With PET-OMAD-S (machine-learned potential), we obtain for Zn2SnGeO6 (space group R3) (+1% biaxial strain in the (0001) plane) an atomic volume of 10.8 A^3/atom.

With GFN1-xTB (tight binding), we obtain for ordered Sn0.25Si0.75 (space group P-4m2, no. 115) (uniaxial strain ∥ [110]: +2.25%, transverse dimensions constant) a lowest zone-center optical phonon frequency (negative if imaginary) of 79.85 cm^-1.

Calculations on a two-dimensional (2D) nanosheet of zinc iron oxide (Zn2FeO6) with vdW-DF-cx yield a magnetization M of 0.31 μB/atom.

With rVV10, we obtain for PbZrO3 (space group P4mm) (remark: doubtful: it includes the strain energy of another functional's geometry) a heat of formation of -2.70 eV atom⁻¹.

With DFT-PBE, we obtain for a two-dimensional (2D) nanosheet of H4MgCdO4 (in-plane εxx = εyy = +1%) (remark: doubtful) a directionally averaged hole effective mass (harmonic mean) of 1.174 m_0.

As measured, HfRu (Pm-3m) has a volume of 16.77 Å³/atom (diffraction). With DFT-r2SCAN, we obtain for B2 HfRu (space group Pm-3m) an atomic volume of 16.9 A^3/atom.

With DFT-PBE, we obtain for intermetallic Be2RuPt (space group P4/mmm, no. 123) (at 4 GPa) an atomic volume of 10.8 A^3/atom.

With DFT (LDA), we obtain for strontium ruthenium hafnium oxide (Sr2RuHfO6) (space group I4/m, no. 87) a calculated energy gap of 0.00 eV.